Computed values

Compound, Symmetry, System, Method, Remark, Result, measured
RuCoSi2, P21, -4.5% biaxial strain in the (001) plane, DFT (r2SCAN), -, density of states within about 0.2 eV of the Fermi level 0.632 states/eV per atom, -
PdNiGe2, Pmn2_1, ε_biax = -1.6% in the (010) plane, DFT (PBE), -, "density of states within about 0.2 eV of the Fermi level 0.286 states/eV per atom; energy relative to the unstrained cell 3.435 meV/atom; mean in-plane stress, positive in tension -2.065 GPa", -
Mg3Zn4O7, Imm2, shear strain of +1.5% between the [010] and [100] directions, DFT (PBEsol), -, electron effective mass 0.25 electron masses, -
Sr4BiSb, Fmm2, -, DFT (PBEsol), -, volume 37.1 Å³ per atom, -
TaNb2P3, I4/mmm, at 8 GPa, DFT (PBEsol), -, theoretical band gap 0.00 eV, -
Mg2Br3F, -, freestanding sheet, rev-vdW-DF2, -, theoretical band gap 2.35 eV, -
ordered Si0.5Sn0.5, P6_3mc, -, SevenNet-l3i5 (machine-learned potential), -, shear modulus (Hill average) 26.45 GPa; Young's modulus (Hill average) 67.47 GPa; energy relative to the Pmma structure 41.12 meV/atom; Poisson's ratio (Hill average) 0.275; Vickers hardness (empirical estimate) 3.995 GPa; longitudinal speed of sound in a polycrystal 4.445 km/s, -
TiZrCN, P4/mmm, under uniaxial strain of +3% in the [100] direction, SevenNet-0 (machine-learned potential), -, "energy relative to the unstrained cell 9.656 meV/atom; uniaxial stress, positive in tension 8.983 GPa", -
ordered Ta0.5Nb0.5O2, Cmmm, pressurized to 10 GPa, DFT (PBEsol), -, theoretical band gap 0.00 eV, -
ScAlSb2, P3m1, -, DFT-LDA, -, elastic constant C33 84.22 GPa; elastic constant C44 3.83 GPa; Poisson's ratio (Hill average) 0.413; longitudinal speed of sound in a polycrystal 3.842 km/s; transverse speed of sound in a polycrystal 1.477 km/s; elastic Debye temperature 158.5 K, -
ScGaAlN3, I4mm, ε_biax = -3% in the (001) plane, DFT (PBEsol), doubtful, mean electronic relative permittivity 12.66; long-wavelength refractive index (mean over directions) 3.559, -
MgCd2MnS4, Pm, shear strain of +5.4% between the [100] and [001] directions, hybrid DFT (HSE06), -, theoretical band gap 2.52 eV, -
Ti2Pt2SiGe, P-4m2, under uniaxial strain of -2.4% in the [100] direction, PET-OMAD-S (machine-learned potential), -, "energy relative to the unstrained cell 5.412 meV/atom; uniaxial stress, positive in tension -4.239 GPa", -
LaPb2TaO6, Pmm2, -, DFT (PBE), -, electron effective mass 0.41 electron masses, -
InB2AlP4, Amm2, "uniaxial ε_[001] = +2%, ε_⊥ = 0", HSE06@PBE, -, theoretical band gap 0.98 eV, -
rock-salt lutetium bismuthide, -, "uniaxial ε_[111] = +1.6%, ε_⊥ = 0", DFT (PBEsol), without LO-TO splitting, highest zone-center phonon 118 cm⁻¹, -
HgFe2S4, Fd-3m, -, MACE-MPA-0 (machine-learned potential), without LO-TO splitting, highest zone-center phonon 368 cm⁻¹, -
Hf4Ti3N7, C2/m, under uniaxial strain of -2% in the [010] direction, PET-OMAD-S (machine-learned potential), -, volume 10.5 Å³ per atom, -
manganese diselenide, Pnma, -, PET-OMat-S (machine-learned potential), -, volume 20.6 Å³ per atom, MnSe2 (Pa-3): volume 22.02 Å³/atom (diffraction)
Sc2SeTe2, P-6m2, ε_biax = +2% in the (0001) plane, DFT (PBE), -, lattice constant a 4.450 Å; lattice constant c 9.329 Å; density 4.401 g/cm³; mean distance to the nearest neighbour 2.831 Å; shortest distance from Sc to its first shell of neighbours 2.569 Å; longest distance from Sc to its first shell of neighbours 3.078 Å, -
InGa3Al2P2As4, P1, -2% uniaxial strain along [100], PET-OMat-S (machine-learned potential), -, "energy relative to the unstrained cell 3.085 meV/atom; uniaxial stress, positive in tension -2.036 GPa", -
Y2PbTiO6, R32, -, MACE-MPA-0+D3(BJ) (machine-learned potential), -, lowest optical phonon at the zone centre (negative if imaginary) -306.2 cm⁻¹, -
WMoAl10, P312, -, SevenNet-l3i5 (machine-learned potential), -, bulk modulus 130 GPa, -
LiAu3, I4/mmm, ε_biax = +2.25% in the (001) plane, PET-MAD-S 1.6 (machine-learned potential), -, volume 16.8 Å³ per atom, unstrained LiAu3 (Pm-3m): volume 15.68 Å³/atom (diffraction)
SrV4O11, R-3m, -, PBE+U, -, volume 14.2 Å³ per atom, -
ruthenium dioxide, I4_1/amd, -, DFT (PBEsol), -, volume 11.8 Å³ per atom, RuO2 (P42/mnm): volume 10.46 Å³/atom (diffraction)
Al3PAsSb, P3m1, -, DFT (PBE), -, lattice constant a 4.113 Å; lattice constant c 10.11 Å; density 3.459 g/cm³; mean distance to the nearest neighbour 2.469 Å; shortest distance from P to its first shell of neighbours 2.390 Å; longest distance from P to its first shell of neighbours 2.476 Å, -
Ca2TiRuO6, P4/mmm, at the lattice parameters of Sr2TiRuO6, hybrid DFT (HSE06), -, magnetic moment 0.20 μB per atom, -
Nb2Ti3W3N8, P3m1, ε_biax = +3% in the (0001) plane, DFT-LDA, -, density of states within about 0.4 eV of the Fermi level 0.370 states/eV per atom, -
MoNbTi2O8, C2/m, pressurized to 2 GPa, LDA+U, -, density of states within about 0.4 eV of the Fermi level 0.228 states/eV per atom; spin polarisation near the Fermi level 19.18 %; largest spin moment on one atom 1.846 μB, -
ordered W0.5Mo0.5Se2, -, "freestanding sheet, at the lattice parameters of WMoS4", DFT (PBEsol), -, electron affinity 3.76 eV, -
SC16 aluminum arsenide, -, -, PET-OMat-S (machine-learned potential), -, lowest optical phonon at the zone centre (negative if imaginary) 82.17 cm⁻¹, -